{"compound": "PbTiSr₂O₆", "space_group": "I4/m, tetragonal", "method": "r2SCANh", "calculated direct band gap [eV]": 2.758}
{"compound": "ZnMg₂O₃", "space_group": "I4/mmm, tetragonal", "system": "shear strain of +1.5% between the [001] and [110] directions", "method": "HSE06@PBE", "calculated direct band gap [eV]": 5.042}
{"compound": "GaAs", "measured": "band gap 1.42 eV (zincblende, 298 K)", "method": "GW (G0W0@LDA)", "calculated direct band gap [eV]": 0.980}
{"compound": "Cd3ZnS4", "space_group": "P-43m", "system": "+1% biaxial strain in the (001) plane, other dimensions held", "method": "HSE06@PBE", "calculated direct band gap [eV]": 2.237}
{"compound": "Zn₂Mg₂OF₆", "space_group": "Pmmn, orthorhombic", "method": "GGA-PBEsol", "calculated direct band gap [eV]": 3.678}
{"compound": "GeSi₅C₆", "space_group": "P3m1, trigonal", "system": "in the unit cell of SnSi₅C₆", "method": "HSE06@PBE", "calculated direct band gap [eV]": 4.124}
{"compound": "HfSr₄O₆", "space_group": "R3̄c, rhombohedral", "method": "optB86b-vdW", "calculated direct band gap [eV]": 3.764}
{"compound": "Zn₄SSe₂Te", "space_group": "Pm, monoclinic", "method": "HSE06@PBE", "calculated direct band gap [eV]": 1.507}
{"compound": "HfGeO₄", "space_group": "P4̄m2, tetragonal", "method": "PBE0", "calculated direct band gap [eV]": 3.187}
{"compound": "GeO", "space_group": "P4/nmm, tetragonal", "system": "external pressure of 1.5 GPa", "method": "r2SCAN+rVV10", "calculated direct band gap [eV]": 2.177}
{"compound": "Ge2CO6", "space_group": "C2", "system": "on the lattice of Si2CO6", "method": "r²SCAN", "calculated direct band gap [eV]": 4.936}
{"compound": "SrHfO3", "space_group": "R3m", "system": "at 20 GPa", "measured": "SrHfO3 (Pnma): band gap 6.1 eV (film, spectroscopic ellipsometry)", "method": "GW (G0W0@PBE)", "calculated direct band gap [eV]": 5.763}
{"compound": "beta-HgS", "system": "in the unit cell of CdS", "measured": "HgS (F-43m): optical gap 0.54 eV (film, absorption edge from transmission and reflection)", "method": "HSE03", "calculated direct band gap [eV]": 0.267}
{"compound": "GaB₃N₂P₂", "space_group": "Pmm2, orthorhombic", "method": "r2SCAN+D3(BJ)", "calculated direct band gap [eV]": 1.397}
{"compound": "Tl6NbAsSe8", "space_group": "P-43m", "method": "GLLB-SC", "calculated direct band gap [eV]": 2.000}
{"compound": "Hf₃Si₃N₈", "space_group": "R3, rhombohedral", "method": "BLYP", "calculated direct band gap [eV]": 2.851}